Computed values

PBE+D3(BJ) predicts that In2S2Se [P-3m1] (on the lattice of Sc2S2Se) has an avg. NN distance r_NN of 2.499 Å and a mean bond length between the In site and its 4 nearest neighbours of 2.525 Å.
PBE predicts that cubic neodymium iridium oxide Nd2Ir2O7 [No. 227] (biaxial ε_∥ = +1.5%, (001) plane) has a largest on-site spin moment of 2.822 μ_B, an energy difference ΔE with respect to the unstrained lattice of 4.455 meV per atom and a mean biaxial stress (tension positive) of 3.781 GPa. In the lab, unstrained Nd2Ir2O7 (pyrochlore, Fd-3m) shows an ordered moment of 2.4 μB (powder, for Nd, neutron scattering).
revPBE+D3(BJ) predicts that TlPI4 [Cmmm] has a formation energy from the elements of -0.46 eV/atom.
vdW-DF2 gives tetragonal barium zirconium tin oxide Ba3Zr2SnO9 [No. 123] a CBM effective mass of 0.40 mₑ.